{"compound": "spinel CdS4Y2", "method": "r2SCAN+D3(BJ)", "average high-frequency dielectric constant": 5.519, "static refractive index n(0) averaged over directions": 2.349, "birefringence n∥ − n⊥ relative to the optic axis": 0.000}
{"compound": "magnesium oxide MgO", "system": "+1.5% isotropic strain within the (111) plane", "expt.": "unstrained MgO (Fm-3m): electronic permittivity = 2.944 (single crystal, 300 K), refractive index = 1.7 (at 2200 nm, 298 K)", "method": "DFT (r2SCAN)", "average high-frequency dielectric constant": 3.018, "static refractive index n(0) averaged over directions": 1.737, "birefringence n∥ − n⊥ relative to the optic axis": -0.008}
{"compound": "hexagonal CdTe", "expt.": "CdTe (F-43m): electronic permittivity = 7.2 (optical dielectric constant), refractive index = 2.74 (at 1550 nm)", "method": "DFT (PBE)", "remark": "doubtful", "average high-frequency dielectric constant": 9.143, "static refractive index n(0) averaged over directions": 3.024}
{"compound": "α-Li3N", "system": "+1.5% isotropic strain within the (10-10) plane", "method": "DFT (PBE)", "remark": "doubtful", "average high-frequency dielectric constant": 5.895}
{"compound": "rock-salt MgS", "system": "+2.25% isotropic strain within the (111) plane", "expt.": "unstrained MgS (halite structure, Fm-3m): refractive index = 2.27 (at 589 nm); unstrained MgS (rock-salt, Fm-3m): electronic permittivity = 5.11", "method": "DFT (PBEsol)", "average high-frequency dielectric constant": 5.491, "static refractive index n(0) averaged over directions": 2.343, "birefringence n∥ − n⊥ relative to the optic axis": -0.013}
{"compound": "tetragonal O3PbTi", "system": "+1% isotropic strain within the (001) plane", "expt.": "unstrained O3PbTi (P4mm): electronic permittivity = 7 (300 K), refractive index = 2.668 (ceramic, at 633 nm, 300 K, ellipsometry)", "method": "DFT (PBEsol)", "average high-frequency dielectric constant": 6.295, "static refractive index n(0) averaged over directions": 2.509, "birefringence n∥ − n⊥ relative to the optic axis": -0.076}
{"compound": "B6P", "space_group": "R-3m", "expt.": "refractive index = 2.8 (at 589 nm, in the basal plane, 300 K)", "method": "DFT-LDA", "average high-frequency dielectric constant": 7.532, "static refractive index n(0) averaged over directions": 2.744, "birefringence n∥ − n⊥ relative to the optic axis": 0.006}
{"compound": "SrTiN2", "space_group": "P4/nmm", "system": "at 10 GPa", "method": "DFT (PBEsol)", "remark": "doubtful", "average high-frequency dielectric constant": 10.93, "static refractive index n(0) averaged over directions": 3.306}
{"compound": "gold tungsten sulfide Au2WS4", "space_group": "P-42m", "system": "ε_[110] = +1.5%, uniaxial", "method": "PBE+D3(BJ)", "remark": "doubtful", "average high-frequency dielectric constant": 7.209, "static refractive index n(0) averaged over directions": 2.685}
{"compound": "ordered Na0.75Li0.25S", "space_group": "P-6m2", "system": "-3% strain along [0001], no Poisson relaxation", "method": "DFT (PBEsol)", "remark": "doubtful", "average high-frequency dielectric constant": 4.529}
{"compound": "SSeSn", "space_group": "P-3m1", "system": "-0.8% isotropic strain within the (0001) plane", "method": "PBE+D3(BJ)", "remark": "doubtful", "average high-frequency dielectric constant": 10.10}
{"compound": "alpha-HgI2", "space_group": "P42/nmc", "system": "-1.2% isotropic strain within the (001) plane", "expt.": "unstrained HgI2 (P42/nmc): refractive index = 2.5 (at 589 nm)", "method": "PBE+D3(BJ)", "remark": "doubtful", "average high-frequency dielectric constant": 6.311, "static refractive index n(0) averaged over directions": 2.512}
{"compound": "magnesium cadmium zinc oxide MgCdZn2O4", "space_group": "Amm2", "system": "+2.4% isotropic strain within the (001) plane", "method": "DFT (PBE)", "remark": "doubtful", "average high-frequency dielectric constant": 5.056, "static refractive index n(0) averaged over directions": 2.249}
{"compound": "ordered In0.5Al0.5N", "space_group": "P3m1", "system": "+0.5% isotropic strain within the (0001) plane", "method": "AM05", "remark": "doubtful", "average high-frequency dielectric constant": 6.502, "static refractive index n(0) averaged over directions": 2.550}
{"compound": "InGaAlP3", "space_group": "P3m1", "system": "-1% biaxial strain in the (0001) plane", "method": "DFT (PBEsol)", "remark": "doubtful", "average high-frequency dielectric constant": 9.935, "static refractive index n(0) averaged over directions": 3.152}
{"compound": "scandium gallium yttrium nitride ScGa2Y3N6", "space_group": "Cm", "method": "DFT (r2SCAN)", "average high-frequency dielectric constant": 6.166}
{"compound": "BInN2", "space_group": "Cm", "method": "DFT (PBEsol)", "remark": "doubtful", "average high-frequency dielectric constant": 7.829}
{"compound": "wurtzite CdS", "space_group": "P63mc", "system": "-1% biaxial strain in the (0001) plane", "expt.": "unstrained CdS (hexagonal, P63mc): electronic permittivity = 5.3 (298 K); unstrained CdS (wurtzite, P63mc): refractive index = 2.529", "method": "DFT (PBEsol)", "remark": "doubtful", "average high-frequency dielectric constant": 6.278, "static refractive index n(0) averaged over directions": 2.506}
{"compound": "La2O2Se", "space_group": "P-3m1", "system": "+1% isotropic strain within the (10-10) plane", "method": "DFT-LDA", "average high-frequency dielectric constant": 5.724, "static refractive index n(0) averaged over directions": 2.392}
{"compound": "copper aluminum titanium oxide CuAlTi2O6", "space_group": "R3", "system": "-1.5% isotropic strain within the (0001) plane", "method": "DFT (PBEsol)", "remark": "doubtful", "average high-frequency dielectric constant": 9.651, "static refractive index n(0) averaged over directions": 3.107}
{"compound": "Be4O7Te", "space_group": "F-43m", "system": "P = 12 GPa", "method": "DFT (PBE)", "average high-frequency dielectric constant": 3.293, "static refractive index n(0) averaged over directions": 1.815, "birefringence n∥ − n⊥ relative to the optic axis": 0.000}
{"compound": "zinc-blende GaN", "space_group": "F-43m", "system": "+3% biaxial strain in the (001) plane", "expt.": "unstrained GaN (zinc blende, F-43m): electronic permittivity = 5.35 (single crystal, 300 K)", "method": "DFT (PBE)", "remark": "doubtful", "average high-frequency dielectric constant": 6.434}
{"compound": "rock-salt CsCl", "space_group": "Fm-3m", "system": "at 1.5 GPa", "expt.": "CsCl (B1, Fm-3m) at ambient pressure: refractive index = 1.534 (at 589 nm, high-temperature form); CsCl (Pm-3m) at ambient pressure: electronic permittivity = 2.63 (290 K)", "method": "DFT (PBEsol)", "average high-frequency dielectric constant": 2.624, "static refractive index n(0) averaged over directions": 1.620, "birefringence n∥ − n⊥ relative to the optic axis": 0.000}
{"compound": "magnesium cadmium zinc oxide MgCdZnO3", "space_group": "P3m1", "method": "DFT (PBEsol)", "remark": "doubtful", "average high-frequency dielectric constant": 5.082, "static refractive index n(0) averaged over directions": 2.254}